Computed values

Calculations on F₄In₂Mg in I4/mmm, No. 139 with r2SCAN (remark: without LO-TO splitting) yield a highest phonon wavenumber at q = 0 (without LO–TO splitting) of 523 cm⁻¹.
Calculations on CaTiSiO5 in C2/c with r2SCAN (remark: without LO-TO splitting) yield a highest phonon wavenumber at q = 0 (without LO–TO splitting) of 989 cm⁻¹.
Calculations on RbS₂Sb in C2/c, No. 15 with r²SCAN+rVV10 (remark: without LO-TO splitting) yield a highest phonon wavenumber at q = 0 (without LO–TO splitting) of 337 cm⁻¹.
Calculations on NaO₃Ta in R3m, No. 160 with r2SCAN (remark: without LO-TO splitting) yield a highest phonon wavenumber at q = 0 (without LO–TO splitting) of 602 cm⁻¹.
Calculations on KNa3Al4Si4O16 in I-4 with r2SCAN (remark: without LO-TO splitting) yield a highest phonon wavenumber at q = 0 (without LO–TO splitting) of 1085 cm⁻¹.
With r2SCAN, we obtain for Hf₂N₂O in Immm, No. 71 (remark: without LO-TO splitting) a highest phonon wavenumber at q = 0 (without LO–TO splitting) of 677 cm⁻¹.
Calculations on O₇PVZr in R3̄, No. 148 with r2SCAN (remark: without LO-TO splitting) yield a highest phonon wavenumber at q = 0 (without LO–TO splitting) of 1152 cm⁻¹.
Calculations on F₄NaSc in P4/nbm, No. 125 with PBEsol (remark: without LO-TO splitting) yield a highest phonon wavenumber at q = 0 (without LO–TO splitting) of 513 cm⁻¹.
With r2SCAN, we obtain for KCd6(P3O10)(P2O7)2 in P21/m (remark: without LO-TO splitting) a highest phonon wavenumber at q = 0 (without LO–TO splitting) of 1213 cm⁻¹.
Calculations on F₆PtRb₂ in P3̄m1, No. 164 with r2SCAN (remark: without LO-TO splitting) yield a highest phonon wavenumber at q = 0 (without LO–TO splitting) of 586 cm⁻¹.
Calculations on Ca2ReO5(CN) in P1 with r²SCAN+rVV10 (remark: without LO-TO splitting) yield a highest phonon wavenumber at q = 0 (without LO–TO splitting) of 2145 cm⁻¹.
In the lab, LiNO3 (R-3c) shows a highest zone-centre phonon of 1385 cm⁻¹ (single crystal, polarized Raman spectroscopy). With r2SCAN, we obtain for LiNO₃ in R3̄c, No. 167 (remark: without LO-TO splitting) a highest phonon wavenumber at q = 0 (without LO–TO splitting) of 1405 cm⁻¹.